Calculated properties

[GGA-PBEsol] Ge₂N₂O (Cmc2₁), under uniaxial strain of -2% in the [010] direction: lowest optical phonon at the zone centre (negative if imaginary) = 135.4 cm⁻¹, mean electronic relative permittivity = 4.181, long-wavelength refractive index (mean over directions) = 2.045 [measured: Ge2N2O (phase not stated): refractive index 1.8 (film, GeO2 layer nitrided by long ammonia anneal)]
[GAM] CsNO₂ (Imm2): formation energy = -0.9 eV per atom [measured: CsNO2 (Pm-3m): formation enthalpy -0.921 eV/atom (298 K)]
[r²SCAN] Ca₂MgO₃ (Immm) (remark: doubtful: two programs disagree under PBEsol): lowest optical phonon at the zone centre (negative if imaginary) = -32.28 cm⁻¹
[r²SCAN] In₂Ga₂AlAs₅ (Imm2) (remark: doubtful): static dielectric constant = 14
[LDA+U] NaRhGa (P4/nmm): density of states within about 0.2 eV of the Fermi level = 0.349 states/eV per atom
[GGA-PBEsol] TaNi₅ (F4̄3m), under uniaxial strain of -2.4% in the [111] direction: volume = 11 Å³ per atom
[rVV10] BiSbTe₃ (P2/m), at a pressure of 0.5 GPa (remark: without LO-TO splitting): highest zone-center phonon frequency = 147 cm⁻¹ [measured: BiSbTe3 (alloy, R-3m) at ambient pressure: highest zone-centre phonon 155.5 cm⁻¹ (Raman)]
[DFT-LDA] Cu₂SiS₃ (Imm2): volume = 17 Å³ per atom
[optB88-vdW] MnFeInGa (Pmmm): density of states within about 0.2 eV of the Fermi level = 0.780 states/eV per atom, mean Fermi velocity = 3.225 10⁵ m/s, spin polarisation near the Fermi level = -42.19 %, largest spin moment on one atom = 2.796 μB
[BLYP] CaMg (Pm-3m) (remark: without LO-TO splitting): highest zone-center phonon frequency = 188 cm⁻¹
[r2SCAN+rVV10] Ti₆Mo₂CuNi₃ (I4mm): formation energy = -0.2 eV per atom
[HSE] SrAlO₃ (Pm3̄m), under +3% shear between [110] and [001]: calculated band gap = 0.0 eV
[LC-ωPBE] Sb₂Se₂Te (R3m), under uniaxial strain of -1.2% in the [11̄00] direction: calculated band gap = 4.5 eV
[HSE12s] YGa (Cmcm): volume = 24 Å³ per atom [measured: volume 23.79 Å³/atom (diffraction)]
[r²SCAN] YScPd₂Ga₂ (P3̄m1): formation energy = -0.9 eV per atom
[HSE] Yb₂ScInO (P4/mmm): volume = 21 Å³ per atom